First-principles data

formula & symmetry & system & theory & remark & result & lab value \\
\hline
Ca$_{2}$InLaS$_{4}$ & #65 & - & DFT-PBEsol & - & mean atomic volume 25.1 Å3/atom & - \\
KSrBi & P4/nmm & - & DD-RSH-CAM & - & energy at which optical absorption first reaches 10 per micrometre 2.188 eV; reflectance (589 nm) 27.91 %; refractive index at a wavelength of 589 nm 3.190; extinction coefficient κ (λ = 589 nm) 0.382; refractive index at a wavelength of 193 nm 0.787; extinction coefficient κ (λ = 193 nm) 0.905 & - \\
C$_{14}$H$_{16}$Cu$_{2}$N$_{8}$S$_{4}$ & #2 & at 2 GPa & HSE06+D3(BJ) & doubtful: the cell isn't fully relaxed & mean atomic volume 9.7 Å3/atom & C14H16Cu2N8S4 (P-1) at ambient pressure: volume = 11.05 Å³/atom (100 K, diffraction) \\
6H-Ba$_{4}$O$_{9}$Ta$_{2}$ & #176 & +1.2% uniaxial strain along [1-100] & DFT-PBEsol & - & strain-induced change in total energy 0.732 meV/atom; uniaxial normal stress (compression negative) 1.122 GPa & - \\
Ti2GaN & R-3m & - & DFT (LDA) & - & ΔE$_{f}$ -1.57 eV per atom & - \\
Cr$_{4}$TaW$_{4}$ & #139 & - & DFT-r2SCAN & - & elastic tensor component C$_{33}$ 487.5 GPa; elastic tensor component C$_{44}$ 105.8 GPa; Poisson's ratio ν$_{H}$ in the Hill approximation 0.308; longitudinal wave velocity of the polycrystalline aggregate 5.537 km/s; transverse elastic wave velocity in the polycrystal 2.915 km/s; Debye temperature from elastic constants 400.7 K & - \\
Mg2Au2Ga & Immm & - & PET-MAD-S 1.6 (machine-learned potential) & - & mean atomic volume 18.8 Å3/atom & - \\
V2Zr2S5Se3 & Pm & - & rev-vdW-DF2 & - & mean atomic volume 20.6 Å3/atom & - \\
BGa$_{3}$P$_{4}$ & #38 & - & GFN1-xTB (tight binding) & - & mean atomic volume 19.9 Å3/atom & - \\
BeSe & P63/mmc & at 2 GPa & GLLB-SC & - & average electron effective mass 0.39 m_0 & - \\
CNNbV & #12 & - & MACE-MPA-0 (machine-learned potential) & - & mean atomic volume 10.2 Å3/atom & - \\
CoCuO$_{4}$ & #65 & on the lattice of IrCuO4 & DFT-PBEsol & doubtful & bulk modulus K 62 GPa & - \\
L12 Ni$_{3}$Pt & #221 & +2.4% shear strain between [110] and [001] & PBEsol+DMFT & - & long-time d-shell moment in the paramagnet (maximum over sites) 0.328 μB; instantaneous d-shell moment (maximum over sites) 1.057 μB; quasiparticle mass enhancement factor m*/m$_{b}$ 2.012 & - \\
CuPt$_{8}$ & #139 & - & GFN1-xTB (tight binding) & - & frequency of the lowest Γ-point optical mode (negative values denote imaginary frequencies) 68.34 cm-1 & - \\
AlIn$_{2}$P$_{3}$ & #8 & - & DFT (LDA) & - & average electron effective mass 0.10 m_0 & - \\
Al$_{3}$In$_{3}$Rh$_{2}$ & #26 & - & DFT-r2SCAN & - & mean atomic volume 18.3 Å3/atom & - \\
BaRu2Sb2 & I4/mmm & - & MACE-MPA-0 (machine-learned potential) & - & ΔE$_{f}$ -0.45 eV per atom & - \\
CaO$_{8}$S$_{2}$Sr & #148 & - & DFT-HSE06 & - & calculated E$_{g}$ 8.07 eV & - \\
CoFe$_{5}$Pd$_{4}$ & #65 & - & EAM (force field) & - & G$_{VRH}$ 52.58 GPa; Hill Young's modulus E$_{H}$ 142.8 GPa; Poisson's ratio ν$_{H}$ in the Hill approximation 0.358; longitudinal wave velocity of the polycrystalline aggregate 4.946 km/s; transverse elastic wave velocity in the polycrystal 2.323 km/s; Debye temperature from elastic constants 330.9 K & - \\
GaInN$_{2}$ & #164 & - & MACE-MPA-0+D3(BJ) (machine-learned potential) & - & mean atomic volume 13.2 Å3/atom & - \\
Br$_{5}$Ga$_{2}$IK$_{2}$ & #1 & - & DFT-PBEsol & - & frequency of the lowest Γ-point optical mode (negative values denote imaginary frequencies) 27.31 cm-1 & - \\
tetragonal Bi$_{4}$O$_{12}$Ti$_{3}$ & - & - & DFT-r2SCAN & - & median energy of optical transitions 6.021 eV & - \\
Hf$_{2}$Te & #12 & +2% biaxial strain in the (001) plane & HSEsol & - & calculated E$_{g}$ 0.00 eV & - \\
Be$_{3}$HgTe$_{7}$Zn$_{3}$ & #160 & - & DFT-r2SCAN & - & ΔE$_{f}$ -0.42 eV per atom & - \\